Calculated properties

Q: What does WC give for Fe3Co3Pt2 (Pmm2)?
A: The calculated VBM–CBM gap is 0.0 eV.

Task: estimate the hybrid DFT (HSE06) result for MgLi₂I₄ (P-1).
Answer: calculated VBM–CBM gap 3.4 eV

Q: What does DFT (r2SCAN) give for K2NiPbO4 (P2/m) (spins alternating (010) planes)?
A: The calculated VBM–CBM gap is 1.1 eV.

Q: What does HSE06+D3 give for C8H20AuF6N4P (C2/m)?
A: The calculated VBM–CBM gap is 4.8 eV.

Q: What does GW (G0W0 from r2SCAN) give for ZnS (P3m1) (-2% biaxial strain in the (10-10) plane) (remark: doubtful: the k-mesh, or the interpolation on it, may be too coarse)?
A: The calculated VBM–CBM gap is 3.6 eV.
In experiments on unstrained ZnS (sphalerite, F-43m), the band gap is 3.6 eV.

Task: estimate the hybrid DFT (HSE06) result for Ni₁₄PtFe (Amm2) (biaxially strained by -1.5% in the (100) plane).
Answer: calculated VBM–CBM gap 0.0 eV

Task: estimate the DFT-PBEsol result for Hf6MoCu (Pmmm).
Answer: calculated VBM–CBM gap 0.0 eV

Task: estimate the DFT-PBEsol result for FePd4Co4 (C2/m).
Answer: calculated VBM–CBM gap 0.0 eV

Task: estimate the DFT (r2SCAN) result for LaY3Ag4O4 (I4mm) (+2% biaxial strain in the (100) plane, other dimensions held).
Answer: calculated VBM–CBM gap 0.0 eV

Q: What does DFT (r2SCAN) give for Al₂ZnO₄ spinel (Fd-3m) (+4.5% [001]/[110] shear strain)?
A: The calculated VBM–CBM gap is 4.6 eV.

Task: estimate the HSEsol result for ordered Cd₀.₅Zn₀.₅Te (Amm2).
Answer: calculated VBM–CBM gap 0.0 eV

Q: What does hybrid DFT (HSE06) give for Hf₂O₃ (C2/m) (-1.5% axial strain in the [010] direction)?
A: The calculated VBM–CBM gap is 0.0 eV.

Task: estimate the hybrid DFT (HSE06) result for Hg2Zn2SeTe3 (P-4m2).
Answer: calculated VBM–CBM gap 0.7 eV

Q: What does DFT (r2SCAN) give for CuTmGe (P6₃mc) (remark: doubtful)?
A: The calculated VBM–CBM gap is 0.0 eV.

Task: estimate the hybrid DFT (HSE06) result for Ruddlesden-Popper Sr2HfO4 (I4/mmm).
Answer: calculated VBM–CBM gap 5.3 eV

Task: estimate the hybrid DFT (HSE06) result for ScAl2BN4 (R3m).
Answer: calculated VBM–CBM gap 4.0 eV

Q: What does MGGAC give for rhombohedral AlBiO₃ (uniaxially strained by +2.4% along [11-20], zero transverse strain)?
A: The calculated VBM–CBM gap is 3.5 eV.

Task: estimate the hybrid DFT (HSE06) result for ordered Ga₀.₂Al₀.₈As₀.₈Sb₀.₂ (Imm2) (+1.5% (001) biaxial strain, out-of-plane dimension fixed).
Answer: calculated VBM–CBM gap 1.6 eV

Task: estimate the WC result for La2ScAlO6 (R-3).
Answer: calculated VBM–CBM gap 4.5 eV

Task: estimate the PBEsol+DMFT result for SnTiScN (P-6m2).
Answer: calculated VBM–CBM gap 0.0 eV

Q: What does HSE06+D3 give for ordered In₀.₈₇₅Ga₀.₁₂₅Se₀.₅S₀.₅ (P3m1)?
A: The calculated VBM–CBM gap is 1.5 eV.

Task: estimate the vdW-DF-cx result for SnRbTe₂ (I4/mcm).
Answer: calculated VBM–CBM gap 0.0 eV

Q: What does hybrid DFT (HSE06) give for Al₆NiCuRh₄ (C2/m)?
A: The calculated VBM–CBM gap is 0.0 eV.

Q: What does MS-B86bl give for Ru₃LaB₂ (P6/mmm)?
A: The calculated VBM–CBM gap is 0.0 eV.

Task: estimate the hybrid DFT (HSE06) result for NbSb6O12 (R-3).
Answer: calculated VBM–CBM gap 0.0 eV

Q: What does HISS give for Ba2MnTeO6 (I4/mmm) (remark: not the ground state)?
A: The calculated VBM–CBM gap is 2.9 eV.

Task: estimate the hybrid DFT (HSE06) result for Cu3Se2 (R32) (at 16 GPa).
Answer: calculated VBM–CBM gap 0.0 eV

Q: What does r2SCAN+D3(BJ) give for HgBrI (Cmc2₁) (P = 1 GPa)?
A: The calculated VBM–CBM gap is 2.2 eV.
Measurements on HgBrI (alloy, Cmc21) at ambient pressure find a band gap of 2.7 eV (approximate absorption edge from UV-vis diffuse reflectance).

Task: estimate the rVV10 result for 3R-Ta₂CS₂ (R-3m).
Answer: calculated VBM–CBM gap 0.0 eV

Task: estimate the LAK result for Cu12Si5 (R32).
Answer: calculated VBM–CBM gap 0.0 eV

Q: What does sX-LDA give for ordered ZrS₀.₅Se₁.₂₅Te₀.₂₅ (P3m1) (biaxially strained by -1.5% in the (0001) plane)?
A: The calculated VBM–CBM gap is 0.0 eV.

Task: estimate the hybrid DFT (HSE06) result for Ru₂TaHfO₈ (C2/m).
Answer: calculated VBM–CBM gap 0.0 eV